First-principles data

TlSe-type In0.5Ga0.5Se (space group I4/mcm, no. 140) (spin polarisation off) was studied in DFT (r2SCAN), where its volume equals 25.8 Å³/atom.

Within r²SCAN+rVV10, Rb2KCd7TlIn3Sb13 (space group Cm) is found to have a volume of 32.8 Å³/atom.

Within DFT (r2SCAN), monoclinic MgCaN (space group C2/m, no. 12) is found to have a volume of 19.4 Å³/atom.

Within DFT (r2SCAN), orthorhombic Ga8Ge (space group Fmmm, no. 69) is found to have a volume of 18.1 Å³/atom.

Within DFT (r2SCAN), orthorhombic InKSb4 (space group Fdd2, no. 43) is found to have a volume of 34.7 Å³/atom.

Within r²SCAN+rVV10, hexagonal ordered In0.5Ga0.5S (space group P6_3mc, no. 186) is found to have a volume of 23.9 Å³/atom.

hexagonal ordered Hg0.25Cd0.75Se (space group P6_3mc, no. 186) was studied in r²SCAN+rVV10, where its volume equals 28.6 Å³/atom.

orthorhombic ordered In0.4Al0.6Sb (space group C222_1, no. 20) was studied in r²SCAN+rVV10, where its volume equals 31.2 Å³/atom.

triclinic CoNi2KO6 (space group P1, no. 1) was studied in r²SCAN+U, where its volume equals 12.2 Å³/atom.

monoclinic Na2CS3 (space group C2/c, no. 15) was studied in DFT (r2SCAN), where its volume equals 26.5 Å³/atom.

Within r²SCAN+rVV10, orthorhombic MgRb2I4 (space group Pnma, no. 62) (spin polarisation off) is found to have a volume of 44.8 Å³/atom.

monoclinic AlTl5O4 (space group P2_1/c, no. 14) was studied in DFT (r2SCAN), where its volume equals 22.0 Å³/atom.

RaSc2O4 (space group Pnma) was studied in DFT (r2SCAN), where its volume equals 13.9 Å³/atom.

Within r²SCAN+U, WReO4 (space group P21212) is found to have a volume of 10.7 Å³/atom.

Gd9Ti6NbO28 (space group R-3m) was studied in DFT (r2SCAN), where its volume equals 12.4 Å³/atom.

Within revTPSS, B19 Mg0.5Cd0.5 is found to have a volume of 20.6 Å³/atom. Experiment gives MgCd (Pmma) a volume of 21.31 Å³/atom (diffraction).

Within DFT (r2SCAN), PdPtCd2 (space group P4/mmm) is found to have a volume of 16.9 Å³/atom.

rhombohedral BeHf2C2 (space group R3m, no. 160) was studied in DFT (r2SCAN), where its volume equals 11.1 Å³/atom.

KAsP2O7 (space group C2) was studied in DFT (r2SCAN), where its volume equals 14.6 Å³/atom.

ThBiSb (space group I4/mmm) was studied in r²SCAN+rVV10, where its volume equals 30.8 Å³/atom.

Within r²SCAN+rVV10, AlB2-type HfB2 is found to have a volume of 9.8 Å³/atom. In the lab, HfB2 (P6/mmm) shows a volume of 9.90 Å³/atom (diffraction).

orthorhombic CuTlO (space group Pnma, no. 62) was studied in r²SCANh, where its volume equals 20.0 Å³/atom.

TiNb2C3 (space group P-3m1) was studied in DFT (r2SCAN), where its volume equals 10.9 Å³/atom.

tetragonal GaPdNa8 (space group P4/nmm, no. 129) was studied in DFT (r2SCAN), where its volume equals 32.4 Å³/atom.

cubic Os4Pr3Ge13 (space group Pm-3n, no. 223) was studied in DFT (r2SCAN), where its volume equals 19.2 Å³/atom.

Within r²SCANh, monoclinic TiBaOF4 (space group C2, no. 5) is found to have a volume of 14.2 Å³/atom. Measurements on TiBaOF4 (Pbcm) find a volume of 14.02 Å³/atom (diffraction).

Cr2Os7C (space group P-6m2) was studied in DFT (r2SCAN), where its volume equals 12.7 Å³/atom.

orthorhombic ordered Cs2BeSn0.5Ge0.5Te4 (space group F222, no. 22) was studied in r²SCAN+rVV10, where its volume equals 39.7 Å³/atom.

WRu6Ir (space group P-6m2) was studied in DFT (r2SCAN), where its volume equals 13.8 Å³/atom.

Within DFT (r2SCAN), MgScGaTiO6 (space group R3) is found to have a volume of 10.4 Å³/atom.

Within revTPSS, tetragonal ordered Y2In0.5Al0.5Si2 (space group P4/m, no. 83) is found to have a volume of 20.5 Å³/atom.

HoNiO3 (space group P21/c) was studied in r²SCAN+U, where its volume equals 10.5 Å³/atom. In the lab, HoNiO3 (Pnma) shows a volume of 10.60 Å³/atom (diffraction).